According to PET-OMat-S (machine-learned potential), tetragonal BGaP₂ (P-4m2, no. 115) has an elastic constant C44 of 92.35 GPa, a Poisson's ratio (Hill average) of 0.221, a Vickers hardness (empirical estimate) of 11.45 GPa, a longitudinal speed of sound in a polycrystal of 7.545 km/s, a transverse speed of sound in a polycrystal of 4.517 km/s and an elastic Debye temperature of 591.6 K.

At the PET-OMAD-S (machine-learned potential) level, hexagonal VTa₃N₄ (P-6m2, no. 187) shows an elastic constant C44 of 188.2 GPa, a Poisson's ratio (Hill average) of 0.230, a longitudinal speed of sound in a polycrystal of 6.666 km/s, a transverse speed of sound in a polycrystal of 3.948 km/s and an elastic Debye temperature of 601.7 K.

At the PBEsol level, cubic ScAuSi (F-43m, no. 216) shows an elastic constant C44 of 64.10 GPa, a Poisson's ratio (Hill average) of 0.315, a longitudinal speed of sound in a polycrystal of 4.864 km/s, a transverse speed of sound in a polycrystal of 2.529 km/s and an elastic Debye temperature of 315.4 K.

According to PET-OMAD-S (machine-learned potential), tetragonal ordered In₀.₅Al₀.₅P (P-4m2, no. 115) has an elastic constant C44 of 43.81 GPa, a Poisson's ratio (Hill average) of 0.300, a Vickers hardness (empirical estimate) of 5.109 GPa, a longitudinal speed of sound in a polycrystal of 5.649 km/s, a transverse speed of sound in a polycrystal of 3.018 km/s and an elastic Debye temperature of 354.1 K.

According to SevenNet-0 (machine-learned potential), tetragonal ordered Sc₀.₅In₀.₅N (P4/nmm, no. 129) has an elastic constant C44 of 100.9 GPa, a Poisson's ratio (Hill average) of 0.283, a longitudinal speed of sound in a polycrystal of 6.886 km/s, a transverse speed of sound in a polycrystal of 3.787 km/s and an elastic Debye temperature of 545.6 K.

According to Stillinger-Weber (force field), 2H-zinc sulfide has an elastic constant C44 of 20.44 GPa, a Poisson's ratio (Hill average) of 0.372, a longitudinal speed of sound in a polycrystal of 5.164 km/s, a transverse speed of sound in a polycrystal of 2.330 km/s and an elastic Debye temperature of 289.5 K. In the lab, ZnS (P63mc) shows a C44 of 29 GPa (single crystal, ultrasonic) and a Poisson's ratio of 0.31 (single crystal). In the lab, ZnS (phase not stated) shows a longitudinal speed of sound of 5.51 km/s and a Debye temperature of 315 K (calorimetric, low-temperature limit). In the lab, ZnS (sphalerite, F-43m) shows a transverse speed of sound of 2.56 km/s.

At the PET-OMAD-S (machine-learned potential) level, trigonal Ti₂NbCN₂ (P3m1, no. 156) shows an elastic constant C44 of 192.2 GPa, a Poisson's ratio (Hill average) of 0.246, a longitudinal speed of sound in a polycrystal of 8.656 km/s, a transverse speed of sound in a polycrystal of 5.025 km/s and an elastic Debye temperature of 773.0 K.

According to MACE-MPA-0 (machine-learned potential), trigonal TiW₂ (P-3m1, no. 164) has an elastic constant C44 of 111.7 GPa, a Poisson's ratio (Hill average) of 0.331, a longitudinal speed of sound in a polycrystal of 5.164 km/s, a transverse speed of sound in a polycrystal of 2.594 km/s and an elastic Debye temperature of 343.1 K.